{"formula": "CaCu₅ intermetallic", "sg": "P6/mmm", "xc": "LDA+SOC", "remark": "doubtful: it includes the strain energy of another functional's geometry", "heat of formation [eV atom⁻¹]": -0.11}
{"formula": "Mo₂RuCu intermetallic", "sg": "P4mm", "xc": "DFT (r2SCAN)", "heat of formation [eV atom⁻¹]": 0.22}
{"formula": "BaSi₂ (barium disilicide)", "sg": "R-3m", "xc": "DFT (r2SCAN)", "heat of formation [eV atom⁻¹]": -0.29, "experimental value": "BaSi2 (Pnma): formation enthalpy = -36.6 kcal/mol (298 K)"}
{"formula": "TiNb intermetallic", "sg": "Pm-3m", "xc": "DFT (r2SCAN)", "heat of formation [eV atom⁻¹]": 0.10}
{"formula": "ZrTiC", "sg": "R3m", "xc": "DFT-PBE", "heat of formation [eV atom⁻¹]": -0.67}
{"formula": "NiI (nickel monoiodide)", "sg": "Fm-3m", "xc": "SevenNet-0 (machine-learned potential)", "heat of formation [eV atom⁻¹]": 0.35}
{"formula": "wurtzite ZnO", "sg": "P63mc", "xc": "DFT-PBEsol", "heat of formation [eV atom⁻¹]": -1.49, "experimental value": "formation enthalpy = -83.17 kcal/mol (powder, 298 K, inactive, BET 0.5 m2/g)"}
{"formula": "chalcopyrite CuTlS₂", "sg": "I-42d", "xc": "DFT (LDA)", "remark": "doubtful: it includes the strain energy of another functional's geometry", "heat of formation [eV atom⁻¹]": -0.31, "experimental value": "formation enthalpy = -93.59 kJ/mol (298 K, EMF with Cu4RbCl3I2 solid electrolyte)"}